DFT results

When Zn2Ba2O2SeTe [P3m1, No. 156] is calculated with GGA-PBEsol, the elastic Debye temperature is 238.4 K.
We ran r²SCAN on the (010) surface of MgGa5 [C2/m] (8.0 Å film) and found that its calculated band gap is 0.00 eV.
Experiment gives Y2O3 (Ia-3) an electron affinity of 1.84 eV. When the (001) surface of monoclinic Y2O3 [C2/m] (14.0 Å film) is calculated with r2SCAN+rVV10, the electron affinity is 1.40 eV.
We ran r²SCAN on AgZr2Hf [P4/mmm, No. 123] and found that its lattice constant a is 3.179 Å, its lattice constant c is 8.459 Å, its density is 9.104 g/cm³, its mean distance to the nearest neighbour is 3.063 Å and its shortest distance between two atoms is 3.039 Å.
When Co substituting for Ni (site 4 of 5) in WNi12Zn3 [P4/mmm] (8.33% Co) is calculated with PBEsol+SOC, the density of states within about 0.4 eV of the Fermi level is 1.085 states/eV per atom, the net spin moment of the cell is 3.305 μB, the largest spin moment on one atom is 0.518 μB and the largest orbital moment on one atom, in size is 0.037 μB.
When TiSc5As6(0 1 0) [C2/m, No. 12] (film 11.4 angstroms in thickness) is calculated with r²SCAN, the mean distance to the nearest neighbour is 2.642 Å, the distance between the film's outermost nuclei is 9.745 Å and the shortest distance between two atoms is 2.578 Å.
When NiPd3S4 [P42/m, No. 84] is calculated with r²SCAN, the lattice constant a is 6.396 Å, the lattice constant c is 6.543 Å, the density is 6.281 g/cm³, the mean distance to the nearest neighbour is 2.248 Å and the mean distance from Ni to its 4 nearest neighbours is 2.190 Å.
We ran r2SCAN+rVV10 on an arsenic-for-sulfur substitution (AsS) (site 2 of 3) in a sheet of MoWS3Se (As doping level: 8.33%) and found that its calculated widest gap near the Fermi level is 1.600 eV and its calculated gap between filled and empty levels is 0.000 eV.
When the (010) surface of Y2CoSi2 [C2/m] (6.1 Å film) is calculated with r²SCAN, the net moment is 0.24 μB/atom.
We ran LAK on a tantalum-for-niobium substitution (TaNb) (site 2 of 2) in Mo3Nb2HfN6 [P312, No. 149] (1 of 6 replaced) and found that its density of states within about 0.4 eV of the Fermi level is 0.359 states/eV per atom.
We ran HSE06 on Pd4Ni4SnGe3 [Fmm2] and found that its energy of formation is -0.52 eV/atom.
We ran HSE06 on the neutral oxygen vacancy (VO) (next to 1 Hf and 3 Mg) in SnHfMg4O8 [F-43m, No. 216] (28-site supercell) and found that its calculated widest gap near the Fermi level is 2.943 eV and its calculated gap between filled and empty levels is 1.350 eV.
When Sn6PtSr2(0001) [P-3m1, No. 164] (film 18.0 angstroms in thickness) is calculated with HSE06 (remark: doubtful: the cells may differ in a second way, such as a distortion that only some of them made, so their differences needn't come from the stated change), the density of states within about 0.2 eV of the Fermi level is 0.523 states/eV per atom.
We ran r²SCAN on IrMnMoSi(1 1 0) [F-43m, No. 216] (film 6.3 angstroms in thickness) (remark: doubtful) and found that its work function is 4.56 eV.
When neutral antisite zinc on the gold sublattice (ZnAu) (14-fold site) in ZnAu2Sc2Mg3 [P-4m2, No. 115] (32 atoms per supercell, pure elements as reference) is calculated with MS-B86bl (remark: doubtful: it includes the strain energy of another functional's geometry), the defect formation energy is 1.21 eV.
When WMoTa4O12 [C2/m, No. 12] is calculated with r²SCAN (remark: doubtful: the cell and its end members may not have kept one structure), the energy of mixing from Ta2MoO6 and Ta2WO6 in the P-31m structure is -18.81 meV/atom.
When a 2D sheet of MnCa2I6 [R-3, No. 148] (2 layers thick) is calculated with BEEF-vdW, the net moment is 0.56 μB/atom.
We ran LDA on AgCuPt3W [I4/mmm, No. 139] (remark: doubtful: it includes the strain energy of another functional's geometry) and found that its energy of mixing from WPt3Cu2 and WPt3Ag2 in the P4/mmm structure is 32.20 meV/atom.
We ran AM05 on a neutral phosphorus interstitial (P_i) in Al3PAs2 [I-4m2, No. 119] (30 atoms per supercell, pure elements as reference) (remark: doubtful: it includes the strain energy of another functional's geometry) and found that its defect formation energy is 3.05 eV.
We ran HSE06 on S substituting for O (site 2 of 3) in CsLi2H3O3 [P21/m] (1 in 12) (remark: doubtful: the cell isn't fully relaxed) and found that its calculated widest gap near the Fermi level is 4.178 eV and its calculated gap between filled and empty levels is 4.178 eV.
When the (001) surface of pyrite PdN2 [Pa-3] (7.3 Å film) is calculated with HISS, the electron affinity is 4.27 eV.
When AlCuSe2(11-20) [R3m, No. 160] (film 9.9 angstroms in thickness) is calculated with GGA-PBEsol, the electron affinity is 4.64 eV.
When neutral antisite sulfur on the phosphorus sublattice (SP) in SnY6P2S3 [P-1, No. 2] (36 atoms per supercell, pure elements as reference) is calculated with GGA-PBEsol, the defect formation energy is -0.83 eV.
In the lab, TiCoO3 (R-3) shows a volume of 10.27 Å³/atom (diffraction). We ran GGA-PBEsol on ilmenite TiCoO3 and found that its volume is 10.0 Å³/atom.